Computed values

Within r²SCAN, Ba₆Ga₅N (R3̄c) is found to have a volume of 31.5 Å³ per atom.

Na₂InAlTe₄ (I4̄) was studied in HSE06+D3, where its volume equals 32.6 Å³ per atom.

Within r²SCAN, Ti₃Se₃S (P6₃/m) is found to have a volume of 20.7 Å³ per atom.

Zr2Al3 (Fdd2) was studied in r2SCAN+rVV10, where its volume equals 18.5 Å³ per atom.

Within r²SCAN, SmCuPb (P6₃mc) is found to have a volume of 23.3 Å³ per atom.

Within r²SCAN, CrSi2-type TaGe₂ (non-spin-polarized) is found to have a volume of 16.0 Å³ per atom. Measurements on TaGe2 (P6222) find a volume of 15.79 Å³/atom (diffraction).

Sc₅Co₂In₄ (Pbam) was studied in r2SCAN+rVV10, where its volume equals 19.5 Å³ per atom.

CrTi₁₅N₈ (Imm2) was studied in r²SCAN, where its volume equals 12.2 Å³ per atom.

O3-type NaCrO₂ was studied in r2SCAN+U, where its volume equals 10.2 Å³ per atom.

Within r²SCAN, Ba₂LaPaO₆ (Fm3̄m) is found to have a volume of 18.5 Å³ per atom.

Within r2SCAN+U, Cu₂NiSiO₅ (C2/m) is found to have a volume of 11.2 Å³ per atom.

Sc₃₅NbSb₁₈P₁₈ (P3m1) was studied in r²SCAN, where its volume equals 21.9 Å³ per atom.

BaNd₂S₄ (I4̄2d) was studied in HSE06, where its volume equals 24.6 Å³ per atom.

CsHf2Cl9 (P2/c) was studied in r2SCAN+rVV10, where its volume equals 28.3 Å³ per atom.

Ba₂MgAl₇ (P4̄m2) was studied in r2SCAN+rVV10, where its volume equals 24.2 Å³ per atom.

Within r²SCAN, Si₇C (P4̄3m) is found to have a volume of 17.3 Å³ per atom.

ZrGa₃ (Pm3̄m) was studied in r2SCAN+rVV10, where its volume equals 16.9 Å³ per atom. In the lab, ZrGa3 (I4/mmm) shows a volume of 17.21 Å³/atom (diffraction).

Within r²SCAN, Ta3Te4 (P63/m) is found to have a volume of 26.2 Å³ per atom.

BaLu₂O₄ (Pnma) was studied in r2SCAN+rVV10, where its volume equals 14.7 Å³ per atom.

Within HSEsol, Ca₂MgBi₂ (Cmc2₁) is found to have a volume of 30.6 Å³ per atom.

Within r²SCAN, 4H-SrMnO3 (P63/mmc) is found to have a volume of 11.6 Å³ per atom. In experiments on SrMnO3 (P63/mmc), the volume is 11.64 Å³/atom (diffraction).

ordered Mg₀.₇₅Cd₀.₂₅Te (P4̄3m) was studied in HSEsol, where its volume equals 33.3 Å³ per atom.

Within HSE06, defect chalcopyrite HgAl₂Te₄ is found to have a volume of 32.9 Å³ per atom.

Within r²SCAN, TcPd₂ (Immm) is found to have a volume of 14.6 Å³ per atom.

LaRuSiN (P4/nmm) was studied in r²SCAN, where its volume equals 18.8 Å³ per atom.

Within r2SCAN+rVV10, Pr₃Si₂S₈Cl (C2/c) is found to have a volume of 23.3 Å³ per atom. In experiments on it, the volume is 23.02 Å³/atom (diffraction).

Zr₅Sb₃ (P6₃/mcm) was studied in r²SCAN, where its volume equals 22.6 Å³ per atom.

InSe₃ (P1) was studied in r²SCAN, where its volume equals 30.5 Å³ per atom.

Within r²SCAN, La2Zn17 (R-3m) is found to have a volume of 16.3 Å³ per atom. Experimentally, La2Zn17 (R-3m) has a volume of 16.89 Å³/atom (diffraction).

Within r2SCAN+rVV10, tetragonal GeS₂ (I4̄2d) is found to have a volume of 23.3 Å³ per atom. As measured, it has a volume of 22.88 Å³/atom (diffraction).

Rh2ZnGe (Fm-3m) was studied in r²SCAN, where its volume equals 13.5 Å³ per atom.

Within optB86b-vdW, SiTe (Cmcm) is found to have a volume of 28.8 Å³ per atom.